DFT results

P substituting for N (site 1 of 4) in HfNbCN (P4mm) (25% P) was studied in DFT-HSE06, where its D(E) averaged from about 0.4 eV below to about 0.4 eV above EF equals 0.267 states/eV per atom.

Within DFT-HSE06, a neutral Ni antisite on the Zr site in cubic intermetallic HfZrNi4 (F-43m) (pure-element reservoirs, 24-atom supercell) (remark: doubtful: it includes the strain energy of another functional's geometry) is found to have a formation energy of -0.72 eV.

Within DFT-r2SCAN, the (100) surface of Ni4Zn3Ge (I4/mmm) (5.7 Å film) is found to have a surface energy σ of 1.55 J/m².

Within DFT-r2SCAN, Pt substituting for Co in LaCoIr (Imma) (25% Pt) is found to have a D(E) averaged from about 0.4 eV below to about 0.4 eV above EF of 0.881 states/eV per atom.

The (100) surface of CrRu3 (Imm2) (5.3 Å film) was studied in HISS, where its D(E) averaged from about 0.2 eV below to about 0.2 eV above EF equals 0.797 states/eV per atom.

The (110) surface of tetragonal intermetallic Fe4Pt5Ni (P4/mmm) (film thickness 7.6 Å) was studied in EAM (force field), where its surface energy σ equals 2.64 J/m².

Within DFT-r2SCAN, the (100) surface of orthorhombic intermetallic BaCo2Ga5 (Immm) (film thickness 4.0 Å) is found to have a surface energy σ of 1.06 J/m².

A neutral Re antisite on the Si site (6-fold site) in trigonal tantalum rhenium silicide TaReSi (P31m) (pure-element reservoirs, 27-atom supercell) was studied in DFT-r2SCAN, where its formation energy equals 2.79 eV.

Within DFT-PBEsol, the (101) surface of Nb5W4Al (P4/mmm) (9.5 Å film) is found to have a D(E) averaged from about 0.2 eV below to about 0.2 eV above EF of 0.878 states/eV per atom.

Zr4AuGe (P4/mcc) was studied in HSEsol, where its D(E) averaged from about 0.4 eV below to about 0.4 eV above EF equals 0.702 states/eV per atom.

orthorhombic intermetallic NbTa4Mo4 (Imm2) was studied in SevenNet-l3i5 (machine-learned potential), where its ΔEf equals -0.14 eV atom⁻¹.

Within DFT-HSE06, tetragonal Fe2CrCSn (P4/mmm) is found to have a D(E) averaged from about 0.4 eV below to about 0.4 eV above EF of 0.281 states/eV per atom, a spin polarisation in the vicinity of the Fermi level of 4.45 % and a largest on-site spin moment of 2.322 μ_B.

The (111) surface of cubic intermetallic CoPt3 (Pm-3m) (film thickness 11.1 Å) was studied in DFT-r2SCAN, where its vacuum work function equals 5.32 eV.

Within r²SCAN+SOC, Sb replacing Sn in hexagonal intermetallic Y5Sn3 (P6_3/mcm) (1-in-12 replacement) (remark: doubtful: it includes the strain energy of another functional's geometry) is found to have a substitution energy E_sub of -0.66 eV.

Zn replacing Cu in orthorhombic intermetallic VAu6Cu (Pmmm) (1-in-4 replacement) was studied in DFT-r2SCAN, where its cell spin magnetic moment equals 0.000 μ_B and its largest on-site spin moment equals 2.799 μ_B.

Within optPBE-vdW, Ag2GeS3 (Cm) is found to have a calculated widest band gap in the vicinity of the Fermi level of 0.391 eV and a calculated energy gap between occupied and unoccupied states of 0.391 eV. In experiments on Ag2GeS3 (Cmc21), the optical gap is 2.04 eV (extrapolated as for an indirect gap, at an unstated temperature, by diffuse reflectance, on a polycrystalline sample).

The (010) surface of CuAlSSe (Cc) (7.6 Å film) was studied in HISS, where its VBM depth below vacuum equals 6.68 eV.

Within DFT-HSE06, monoclinic FeSeO3F (P2_1/c) (remark: not the ground state) is found to have a calculated widest band gap in the vicinity of the Fermi level of 3.524 eV, a calculated energy gap between occupied and unoccupied states of 3.524 eV and a largest on-site spin moment of 4.180 μ_B.

Within DFT (LDA), monoclinic copper tin bismuth telluride CuSnBiTe3 (P2_1/m) (remark: doubtful: it includes the strain energy of another functional's geometry) is found to have a ΔEf of -0.10 eV atom⁻¹.

The (001) surface of monoclinic tantalum iridium oxide TaIrO4 (C2/m) (film thickness 12.7 Å) was studied in r²SCAN+D3(BJ)-ATM, where its surface energy σ equals 1.44 J/m².

Cr replacing Mo in D019 MoIr3 (1-in-6 replacement) was studied in DFT-PBEsol, where its D(E) averaged from about 0.4 eV below to about 0.4 eV above EF equals 0.670 states/eV per atom.

tetragonal intermetallic Nb5Mo4Cu (P4/mmm) was studied in DFT-PBEsol, where its D(E) averaged from about 0.4 eV below to about 0.4 eV above EF equals 0.776 states/eV per atom.

Within MS-B86bl, Pb replacing Sb in monoclinic platinum palladium antimonide Pt4Pd3Sb (C2/m) (1-in-4 replacement) (remark: doubtful: the k-mesh, or the interpolation on it, may be too coarse) is found to have a D(E) averaged from about 0.4 eV below to about 0.4 eV above EF of 1.015 states/eV per atom.

A two-dimensional structure of monoclinic KOsOBr4 (C2/m) (1L) was studied in HSE06+D3(BJ), where its spin polarisation in the vicinity of the Fermi level equals -35.27 %.

Within r²SCAN+rVV10, the (110) surface of tetragonal intermetallic Ti5Ru4Zn (P4/mmm) (film thickness 8.6 Å) is found to have a vacuum work function of 4.64 eV.

Within DFT-r2SCAN, Na substituting for Ba (site 2 of 2) in 6H-BaFeO3 (P63/mmc) (1 in 6) is found to have a D(E) averaged from about 0.4 eV below to about 0.4 eV above EF of 0.171 states/eV per atom, a spin polarisation in the vicinity of the Fermi level of -90.48 %, a cell spin magnetic moment of 21 μ_B and a largest on-site spin moment of 3.778 μ_B.

Within DFT-HSE06, trigonal InGaAsSb (P3m1) is found to have a calculated electronic band gap of 0.43 eV.

A neutral missing Te atom (site 3 of 3) in monoclinic cesium rubidium telluride CsRbTe3 (Cc) (simulation box of 30 atoms) was studied in DFT (LDA), where its calculated widest band gap in the vicinity of the Fermi level equals 0.483 eV and its calculated energy gap between occupied and unoccupied states equals 0.483 eV.

orthorhombic magnesium palladium oxide Mg2PdO4 (Cmmm) was studied in DFT-PBEsol, where its orientationally averaged electronic relative permittivity εr,∞ equals 4.853 and its polarization-averaged long-wavelength refractive index equals 2.203.

Within SevenNet-l3i5 (machine-learned potential), Lu replacing Y (next to 1 Sc, 8 Y and 4 Zn) in tetragonal intermetallic Y2ScZn (P4mm) (1-in-16 replacement) is found to have a substitution energy E_sub of 0.07 eV.

Within DFT-PBEsol, V6B3C (C2/m) is found to have a speed of sound (longitudinal, polycrystalline) of 8.758 km s⁻¹, an aggregate shear-wave velocity VS of 4.936 km s⁻¹ and a ΘD (elastic) of 756.4 K.

ZrSHCl (R3m) was studied in r²SCAN+D3(BJ), where its V/N equals 16.9 Å3/atom.